Ca2Ta2O6F (Fd-3m): calculated and measured properties

### Volume
| source | value | notes |
|---|---|---|
| r²SCAN+rVV10 | 12.41 Å³/atom | calculated |
| PBEsol | 12.3 Å³/atom | calculated |
| r2SCAN | 12.54 Å³/atom | calculated |
| expt. | 12.86 Å³/atom | diffraction |